Simulation summary

Crystal; Symmetry; Theory; Enthalpy of formation [eV per atom]; experiment
GeS2; P21/m; r2SCAN+rVV10; -0.3; GeS2 (phase not stated): formation enthalpy = -125.4 kJ/mol (298 K)
orthorhombic K₂Ag(HF₂)I₂; C222₁; r2SCAN+rVV10; -1.7; -
rhombohedral InSiTe₃; R3̄; HSE06+D3; -0.3; -
tetragonal Sr₄Sc₂O₆Te; I4/mmm; r2SCAN+rVV10; -3.3; -
monoclinic Cs₂InBTe₅; Pc; r2SCAN+rVV10; -0.6; -
rhombohedral TiTa₃O₆; R3̄; r²SCAN; -2.8; -
Hf2Si3As; Cmcm; r²SCAN; -0.7; -
monoclinic Os₂As₃Se; C2/m; r2SCAN+rVV10; -0.3; -
triclinic Cs₅SbTe₄O₄F₂₆; P1; r²SCAN; -2.4; -
CsIrO3; P63/mmc; r²SCAN; -1.2; -
triclinic Cd₄AuAl(BF₄)₄F₁₂; P1̄; r2SCAN+rVV10; -2.7; -
orthorhombic Cs₃Li₂CuSeS₂; Pmma; rev-vdW-DF2; -1.1; -
monoclinic ZnGe₂I₆; Pm; r²SCAN; -0.4; -
tetragonal LiMgSn₂Ta₃WO₁₆; P4̄2₁m; r²SCAN; -2.6; -
pyrite-type rhodium dioxide; -; r²SCAN; -0.9; RhO2 (P42/mnm): formation enthalpy = -245 kJ/mol (extrapolated from measurements at 850 to 1,050 K, at 298 K, from a solid-state electrochemical cell's emf)
monoclinic magnesium sulphate; C2/m; r2SCAN+rVV10; -2.2; MgSO4 (phase not stated): formation enthalpy = -1278 kJ/mol (298 K)
rhombohedral Ba₃Hf₂TaNbO₁₂; R3m; HSE06; -3.2; -
monoclinic Sr₉Ti₆O₂₀(O₂); P2/m; r2SCAN+U; -3.2; -
hexagonal ordered Ge₀.₅Si₀.₅; P6̄m2; r²SCAN; 0.0; -
CoHf29N40; C2/m; r²SCAN; -1.8; -
monoclinic zirconium tungstate; P2₁/m; r2SCAN+rVV10; -2.6; -
monoclinic copper indium diselenide; P2/m; r2SCAN+rVV10; -0.4; CuInSe2 (I-42d): formation enthalpy = -0.52 eV/atom
rhombohedral NaSc₂Ti₆Mo₂N₁₁; R3̄m; r²SCAN; -1.6; -
monoclinic diantimony pentoxide; C2/m; HSE06; -1.2; Sb2O5 (C2/c): formation enthalpy = -971.9 kJ/mol (298 K)
Rh2O3(II)-type aluminium oxide; -; r²SCAN; -3.2; Al2O3 (α, R-3c): formation enthalpy = -1678.5 kJ/mol
monoclinic Ag₂S₅; C2; r2SCAN+rVV10; 0.0; -
tetragonal NaSnSb₂; I4̄2d; r²SCAN; -0.1; -
tetragonal NbPd; P4/mmm; r²SCAN; -0.3; -
monoclinic PrPd₃Be₂; C2/m; r²SCAN; -0.6; -
Ta3WN4; P-6m2; PBEsol; -1.1; -
epsilon-tricopper antimonide; -; r²SCAN; 0.1; Cu3Sb (phase not stated): formation enthalpy = -2.5 kcal/mol (298 K)
SrRu2Si2; I4/mmm; r²SCAN; -0.7; -